Computed values

[SevenNet-l3i5 (machine-learned potential)] monoclinic H2MgO5Se in C2/c, No. 15, with the lattice vectors of MgH2SO5 (remark: without LO-TO splitting): ω_max(Γ) = 3023 cm⁻¹
[HSE06@PBE] monoclinic S5Se3Sn4 in Cm, No. 8, -1.6% [100] uniaxial strain: calculated E_g = 1.2 eV [expt.: unstrained SnS1.25Se0.75 (alloy, P-3m1): optical gap = 1.71 eV (300 K, piezoreflectance)]
[PBEsol] hexagonal As2Se3V3 in P-62m, No. 189, [0001]–[1-100] shear strain: +3% (remark: not the ground state): net spin moment = 0.4 μB/atom
[PBE] tetragonal titanium dioxide in P42/nmc, No. 137: lowest zone-centre optic mode frequency (negative when imaginary) = -49.72 cm⁻¹, ⟨ε_∞⟩ = 7.861, static refractive index n(0) averaged over directions = 2.804, birefringence (n_e − n_o) = -0.479 [expt.: TiO2 (anatase, I41/amd): refractive index = 2.5612 (at 589.3 nm); TiO2 (rutile, P42/mnm): electronic permittivity = 7.33 (low temperature), size of the birefringence = 0.287 (at 589 nm)]
[r2SCAN] orthorhombic Ge2PdPt5Si in Amm2, No. 38: cell volume per atom = 15 Å3/atom
[SevenNet-l3i5 (machine-learned potential)] trigonal GeO8SiZn4 in P3m1, No. 156: single-crystal elastic constant C11 = 115.8 GPa, single-crystal elastic constant C12 = 121.9 GPa, single-crystal elastic constant C13 = 77.27 GPa, single-crystal elastic constant C33 = 278.5 GPa, single-crystal elastic constant C44 = 36.70 GPa
[LDA] trigonal AlLa5O9 in P3m1, No. 156: cell volume per atom = 15 Å3/atom
[PET-OMat-S (machine-learned potential)] monoclinic Ge3Si5 in Cm, No. 8, P = 8 GPa: cell volume per atom = 20 Å3/atom
[PBEsol] ilmenite-type calcium stannate, P = 12 GPa: calculated E_g = 3.4 eV [expt.: CaSnO3 (R-3) at ambient pressure: band gap = 4.4 eV (powder, optical absorption)]
[PBE] tetragonal NbP2Ta in P4/mmm, No. 123: cell volume per atom = 16 Å3/atom
[LDA] Fe3CoPtNi in P3m1, -1.5% biaxial strain in the (0001) plane (remark: doubtful): DOS within ~0.2 eV of E_F = 1.174 states/eV per atom, spin polarization near E_F = 26.36 %, average in-plane normal stress (+ tensile, − compressive) = -6.874 GPa
[PBE+U] monoclinic F8SrV2 in C2/m, No. 12: cell volume per atom = 12 Å3/atom
[RPBE] tetragonal In2NP in P-4m2, No. 115: cell volume per atom = 21 Å3/atom
[PBE] half-Heusler PtSbSc: cell volume per atom = 22 Å3/atom
[LDA] PtMn3 in Pm-3m (remark: not the ground state): DOS within ~0.2 eV of E_F = 1.400 states/eV per atom, spin polarization near E_F = 11.07 %, highest spin moment of any atom = 0.352 μ_B [expt.: ordered moment = 3 μB (Cu3Au type, for Mn, 77 K, atomically ordered)]
[optB88-vdW] 2H-tungsten diselenide (remark: without LO-TO splitting): ω_max(Γ) = 295 cm⁻¹ [expt.: highest zone-centre phonon = 310 cm⁻¹ (resonant Raman scattering)]